PW91 run on TaN in P6_3mc finished: volume = 13 Å³ per atom [experiment: TaN (P6/mmm): volume 11.28 Å³/atom (diffraction)]
DFT-PBE run on VNbO5 in Cm, -2.4% biaxial strain in the (001) plane (remark: doubtful) finished: hole effective mass (harmonic mean over directions) = 2.153 mₑ
DFT-PBEsol run on SnCuAg2 in Pmm2, +1% uniaxial strain along [010] finished: volume = 17 Å³ per atom
optB88-vdW run on Ni2OS in P-6m2, at 10 GPa finished: density of states within about 0.2 eV of the Fermi energy = 0.521 states/eV per atom, mean Fermi speed = 2.565 10⁵ m/s
WC run on CaCu5-type Co5Gd, -1.5% uniaxial strain along [0001] finished: magnetic moment per atom = 2.3 Bohr magnetons per atom [experiment: unstrained Co5Gd (P6/mmm): saturation moment per atom 0.2 μB]
DFT (LDA) run on In3AlP2N2 in Imm2 (remark: doubtful: it includes the strain energy of another functional's geometry) finished: formation enthalpy = -0.3 eV per atom
HSE06@PBE run on HfZrSe4 in I-4m2 finished: theoretical E_g = 0.9 eV
DFT-PBE run on Cd2Mg2SeTe3 in Fmm2 finished: theoretical E_g = 1.4 eV
PET-OMAD-S (machine-learned potential) run on SnZrPb2O6 in P4/mmm, at 4 GPa finished: volume = 14 Å³ per atom
DFT-PBE run on Zn3CdMg2Se6 in P3m1 finished: theoretical E_g = 1.2 eV
DFT (LDA) run on CuCl2 in Pnnm finished: magnetic moment per atom = 0.2 Bohr magnetons per atom
LDA (VWN) run on W2SSe3 in P3m1, -1.5% uniaxial strain along [1-100] finished: hole effective mass (harmonic mean over directions) = 0.837 mₑ